Calculated properties

According to r²SCAN+D3(BJ)-ATM, CuIrW₂ (space group Pmm2) has a mean atomic volume of 14.3 Å³/atom.
According to GFN1-xTB (tight binding), HfTi₃CN₃ (space group P4mm) has a VRH shear modulus G of 120.7 GPa, an isotropic Young's modulus in the Voigt–Reuss–Hill (VRH) scheme of 307.2 GPa, an elastic stiffness constant C11 of 419.3 GPa, an elastic stiffness constant C12 of 151.3 GPa, an elastic stiffness constant C13 of 129.8 GPa and an elastic stiffness constant C33 of 375.1 GPa.
At the optB88-vdW level, NiAs-type SnIr ((0001) in-plane biaxial strain of -1.6%) shows a mean atomic volume of 20.2 Å³/atom. When unstrained SnIr (P63/mmc) is measured, the volume is 19.05 Å³/atom (diffraction).
According to PBEsol, 3R-InAgO₂ ((0001) in-plane biaxial strain of +1%) has a VRH shear modulus G of 31.52 GPa, an isotropic Young's modulus in the Voigt–Reuss–Hill (VRH) scheme of 86.87 GPa, an elastic stiffness constant C11 of 164.3 GPa, an elastic stiffness constant C12 of 68.25 GPa and an elastic stiffness constant C13 of 86.96 GPa.